Simulation summary

Experimentally, unstrained CdF2 (Fm-3m) has a highest zone-centre phonon of 315 cm⁻¹ (300 K, Raman scattering). PBEsol+D3(BJ) gives fluorite CdF2 [Fm-3m] (-3.6% biaxial strain in the (001) plane) (remark: without LO-TO splitting) a highest optical phonon frequency at Γ of 364 1/cm. DFT (LDA) predicts that tetragonal Li2Au [I4/mcm, #140] has a lattice parameter along the a axis of 6.117 Å, a length of lattice vector c of 5.354 Å, a density of 6.991 g cm⁻³ and an average distance from each atom to its closest neighbor of 2.631 Å. When unstrained CsBr (CsCl type, Pm-3m) is measured, the band gap is 7.3 eV (mostly low-temperature values). B3LYP predicts that cubic CsBr [Pm-3m, #221] (using the TlBr cell parameters) has a theoretical electronic band gap of 5.95 eV. As measured, Li2AgAl (F-43m) has a volume of 16.00 Å³/atom (diffraction). vdW-DF2 predicts that cubic Li2AgAl [Fm-3m, #225] has a V/N of 16.6 A^3/atom. As measured, YZn (Pm-3m) has a volume of 22.56 Å³/atom (diffraction). revPBE predicts that B2 YZn [Pm-3m, #221] has a V/N of 23.4 A^3/atom. PBE+D3(BJ) gives monoclinic VSnS4 [P2/m, #10] (+1.5% (100) biaxial strain) (remark: not the ground state) a magnetic moment of 0.00 Bohr magnetons per atom. DFT-r2SCAN gives Ca2RuO4 [Cmce] (+1% biaxial strain in the (001) plane) a magnetic moment of 0.29 Bohr magnetons per atom. When GeBi2Te4 (R-3m) is measured, the formation enthalpy is -149.8 kJ/mol (powder, 298 K, EMF of concentration cells). DFT-r2SCAN predicts that rhombohedral GeBi2Te4 [R3m, #160] (remark: doubtful: it includes the strain energy of another functional's geometry) has an enthalpy of formation of -0.18 eV/atom. PET-MAD-S 1.6 (machine-learned potential) predicts that Li2CuP [Fm-3m] (remark: without LO-TO splitting) has a highest optical phonon frequency at Γ of 424 1/cm. PET-OMat-S (machine-learned potential) gives trigonal Mn3Co6Al2Sb [P-3m1, #164] an enthalpy of formation of -0.29 eV/atom. vdW-DF gives trigonal Zr2NbCN2 [P-3m1, #164] (using the Zr2VCN2 cell parameters) a density of states N(E) averaged over approximately E_F ± 0.2 eV of 0.309 states/eV per atom. rSCAN gives monoclinic ordered In2.5Ga0.5AlN3Sb [Pm, #6] a density of states N(E) averaged over approximately E_F ± 0.4 eV of 0.134 states/eV per atom. DFT-r2SCAN predicts that TiGe [F-43m] has a V/N of 24.6 A^3/atom. DFT-PBE predicts that a 2D sheet of GeBiSbSe4 has a theoretical minimum direct energy gap of 1.042 eV. DFT-PBE predicts that monoclinic ordered Na2Si0.5Ge0.5O3 [Cm, #8] (at 6 GPa) has a longest Na bond length in the first coordination shell of 2.546 Å and a ΔV/V of -8.268 %. DFT-PBE gives orthorhombic NbMo [Cmmm, #65] a longest Nb bond length in the first coordination shell of 2.811 Å.